DFT results

Within v2-sregTM, β-BaHfP$_{2}$O$_{8}$ (+0.75% (0001) biaxial strain) is found to have a calculated direct band gap of 4.695 eV.
FrRbAg$_{2}$Te$_{2}$ in No. 164 (at 4.5 GPa) was studied in AM05, where its calculated direct band gap equals 0.716 eV.
Ga$_{2}$ZnGeO$_{6}$ in No. 146 was studied in MN15-L, where its calculated direct band gap equals 3.450 eV.
Within HSE, ordered Mg$_{0.25}$Cd$_{0.75}$S$_{0.25}$Se$_{0.75}$ in No. 160 (+1% (0001) biaxial strain) is found to have a calculated direct band gap of 1.843 eV, a total energy per atom referenced to zero strain of 1.549 meV atom⁻¹ and a half-trace of the in-plane stress tensor (compression negative) of 0.898 GPa.
Within HSE, ordered In$_{0.25}$Al$_{0.75}$N in No. 38 (+3% (001) biaxial strain) is found to have a calculated direct band gap of 3.143 eV.
CuTlGeS$_{4}$ in No. 82 was studied in DD-RSH-CAM, where its calculated direct band gap equals 1.796 eV.
When YTaN2O (alloy, Pnma) is measured, the band gap is 2.1 eV (diffuse reflectance). YTaN$_{2}$O in No. 46 was studied in optB86b-vdW, where its calculated direct band gap equals 1.440 eV.
In the lab, InSb (F-43m) shows a band gap of 0.17 eV (zinc blende, 300 K, FTIR transmittance). Within HISS+SOC, InSb-I is found to have a calculated direct band gap of 0.485 eV.
Within RS-DDH, Y$_{2}$Sc$_{2}$AlN$_{5}$ in No. 166 is found to have a calculated direct band gap of 2.031 eV.
Sr$_{2}$LaTaO$_{6}$ in No. 148 was studied in r2SCAN+rVV10, where its calculated direct band gap equals 4.443 eV.
Within HSE, GaBP$_{2}$ in No. 156 (-3% (0001) biaxial strain) is found to have a calculated direct band gap of 1.407 eV, a total energy per atom referenced to zero strain of 25.09 meV atom⁻¹ and a half-trace of the in-plane stress tensor (compression negative) of -8.978 GPa.
Experimentally, Sr2GeSe4 (Ama2) has a band gap of 2.0 eV (optical). Within DSH, Sr$_{2}$GeSe$_{4}$ in No. 40 is found to have a calculated direct band gap of 3.369 eV.